Simulation summary

FeB-type HfSi
functional: PBEsol
total density of states (TDOS) at E$_F$: 0.198 states/eV per atom

Fe$_2$PdPt in P4/mmm, biaxially strained by -3% in the (100) plane, cell otherwise fixed
functional: PBE
density of states N(E) averaged over approximately E$_F$ ± 0.2 eV: 0.590 states/eV per atom
avg. Fermi velocity v$_F$: 4.373 10⁵ m/s
spin polarization near the Fermi level: -37.47 %
largest on-site spin moment: 2.835 μB
strain energy: 34.98 meV/atom
average in-plane normal stress (+ tensile, − compressive): -14.70 GPa

SnGeO4 in P21/c, +0.5% biaxial strain in the (001) plane
functional: HSE06@PBE
theoretical E$_g$: 2.4 eV

S$_4$VZr in Pc, NM calculation
functional: PBEsol
energy difference E − E$_{FM}$ (reference initialized as FM): 163.2 meV per V atom

BiLi$_6$P in P$\bar{6}$m2, biaxially strained by +1.5% in the (0001) plane, cell otherwise fixed
functional: PBEsol
lowest optical phonon frequency at Γ (imaginary shown as negative): 77.26 cm⁻¹

Fe$_5$NiO$_8$ in R$\bar{3}$m, biaxially strained by +1% in the (0001) plane, cell otherwise fixed
functional: PBE
remark: not the ground state
spin polarization near the Fermi level: -21.00 %
largest on-site spin moment: 3.845 μB
average in-plane normal stress (+ tensile, − compressive): 2.617 GPa

AgGaLiPt in F$\bar{4}$3m
functional: LDA
density of states N(E) averaged over approximately E$_F$ ± 0.2 eV: 0.315 states/eV per atom
avg. Fermi velocity v$_F$: 10.15 10⁵ m/s

ordered Sn$_{0.5}$Ge$_{0.5}$S, freestanding sheet
functional: PBE0@PBE
remark: doubtful
valence band maximum below the vacuum level: 5.0 eV

Au$_3$LiO$_2$ in R$\bar{3}$m
functional: SevenNet-l3i5 (machine-learned potential)
volume per atom: 16 A^3/atom

ordered CdS$_{0.25}$Se$_{0.75}$ in Pmmm
functional: r²SCAN
formation energy from the elements: -0.7 eV per atom

GeO$_4$Zr in P$\bar{4}$m2
functional: LDA+U
volume per atom: 10 A^3/atom
experimental value: GeO4Zr (I41/a): volume 10.41 Å³/atom (diffraction)

HfZrS4, sheet, +2.4% uniaxial strain along a shortest lattice vector
functional: PBEsol
lattice parameter a: 3.700 angstrom
unit-cell edge length b: 6.225 angstrom
mean nearest-neighbour (NN) spacing: 2.532 angstrom
height difference Δz between the highest and lowest atoms: 2.866 angstrom
minimum first-shell distance around Hf: 2.519 angstrom
longest Hf–X distance (X = first-shell neighbor): 2.544 angstrom

FePd$_2$Pt in Fm$\bar{3}$m, at 6 GPa
functional: r²SCAN
density of states N(E) averaged over approximately E$_F$ ± 0.2 eV: 0.672 states/eV per atom
avg. Fermi velocity v$_F$: 3.404 10⁵ m/s
spin polarization near the Fermi level: -34.25 %
largest on-site spin moment: 3.470 μB

antifluorite Li2S in Fm-3m
functional: GW (G0W0 from PBE)
theoretical minimum direct band gap: 5.981 eV

NiO$_3$Sn in R$\bar{3}$
functional: PBE
mass density: 6.509 g/cm³
mean nearest-neighbour (NN) spacing: 2.067 angstrom
lattice parameter a: 5.318 angstrom
unit-cell parameter c: 14.09 angstrom
⟨d⟩ from the Sn site to its 6 NNs: 2.119 angstrom

C$_3$Ge$_3$Sn$_2$V$_4$ in P3m1
functional: rev-vdW-DF2
density of states N(E) averaged over approximately E$_F$ ± 0.4 eV: 0.839 states/eV per atom
spin polarization near the Fermi level: 7.49 %
largest on-site spin moment: 1.465 μB

hexagonal diamond (C)
functional: MACE-MPA-0 (machine-learned potential)
elastic stiffness c44: 341.1 GPa
Poisson's ratio (Hill): 0.115
H$_V$ (empirical estimate): 64.53 GPa
v$_L$ (polycrystal): 16.88 km s⁻¹
speed of sound (shear waves, polycrystal): 11.13 km s⁻¹
Debye characteristic temperature from elastic data: 2021 K
experimental value: C (diamond, Fd-3m): Poisson's ratio 0.07 (CVD), Knoop hardness 96 GPa (single crystal, maximum over indenter orientations and crystal faces), longitudinal speed of sound 18350 m/s (293 K), transverse speed of sound 12.8 km/s, Debye temperature 1860 K (approximate value)

NbSn2 in Fddd, -1.2% uniaxial strain along [001]
functional: PET-MAD-S 1.6 (machine-learned potential)
volume per atom: 22 A^3/atom
experimental value: unstrained NbSn2 (Fddd): volume 22.12 Å³/atom (diffraction)

2H-Se$_2$W, ε$_{biax}$ = -1.5% in the (0001) plane
functional: rev-vdW-DF2
volume per atom: 20 A^3/atom
experimental value: unstrained Se2W (P63/mmc): volume 20.26 Å³/atom (diffraction)

GaAl2N3 in P3m1, P3m1 order with 33% unlike pairs
functional: PW91
formation energy from the elements: -1.3 eV per atom

ordered Si$_{0.5}$Sn$_{0.5}$ in Pmm2
functional: LDA
theoretical E$_g$: 0.0 eV

Cd4HgSe5 in I-4m2, +1% biaxial strain in the (100) plane
functional: LDA
strain energy: 1.383 meV/atom
average in-plane normal stress (+ tensile, − compressive): 0.793 GPa

Ge$_7$Si$_4$Sn$_3$ in R3m, ε$_{biax}$ = +0.5% in the (0001) plane
functional: r²SCAN
strain energy: 0.578 meV/atom
average in-plane normal stress (+ tensile, − compressive): 0.765 GPa

BaCPd$_2$Te in P4mm
functional: PET-MAD-S 1.6 (machine-learned potential)
lowest optical phonon frequency at Γ (imaginary shown as negative): 63.36 cm⁻¹

WMo3O12, sheet
functional: HSE06@PBE
theoretical E$_g$: 2.9 eV

CN$_2$Zr$_3$ in C2/m
functional: PBE
volume per atom: 12 A^3/atom

Rh2P in Fm-3m
functional: PBEsol
elastic stiffness c44: 52.46 GPa
Poisson's ratio (Hill): 0.336
v$_L$ (polycrystal): 6.263 km s⁻¹
speed of sound (shear waves, polycrystal): 3.115 km s⁻¹
Debye characteristic temperature from elastic data: 432.8 K

Au$_2$In$_2$PdSb in P$\bar{4}$m2
functional: PET-MAD-S 1.6 (machine-learned potential)
volume per atom: 22 A^3/atom

AlCV$_2$ MAX phase
functional: PBEsol
volume per atom: 12 A^3/atom

LiHg2Al2 in P4/nmm
functional: PET-OMAD-S (machine-learned potential)
formation energy from the elements: 0.0 eV per atom

YPtBi in F-43m, -1% uniaxial strain along [111]
functional: PET-MAD-S 1.6+D3(BJ) (machine-learned potential)
remark: without LO-TO splitting
ω$_{max}$(Γ): 164 cm⁻¹

NaCl-type MgSe
functional: vdW-DF-cx
formation energy from the elements: -1.4 eV per atom
experimental value: formation enthalpy -272 kJ/mol (NaCl type (B1), 298 K)